DFT results

Crystal & Space group & System & Theory & Computed minimum direct energy gap [eV] & expt. \\
\hline
hexagonal RbCsSc₂S₄ & P-6m2 & - & LDA (VWN) & 2.287 & - \\
tetragonal Cu₂GaBTe₄ & I-4 & under uniaxial strain of +1% in the [100] direction & r²SCAN+D4 & 1.273 & - \\
orthorhombic SiO₂ & C222₁ & P = 4 GPa & HSE06 & 7.761 & SiO2 (P42/mnm) at ambient pressure: optical gap 8.75 eV (single crystal, 290 K, optical absorption threshold) \\
monoclinic Zn₂PbSeS₃ & Cm & lattice fixed to that of Zn₂SnSeS₃ & GW (G0W0@PBEsol) & 1.327 & - \\
monoclinic GeInF₅ & C2/c & - & sX-LDA & 4.379 & - \\
tetragonal GaAl₂P₂As & I-4m2 & - & GGA-PBEsol & 1.602 & - \\
TaRhPb & F-43m & - & GGA-PBEsol & 1.538 & - \\
trigonal Hf₃S₃SeTe₂ & P31m & +3.38% shear deformation between [11-20] and [0001] & optB88-vdW & 1.011 & - \\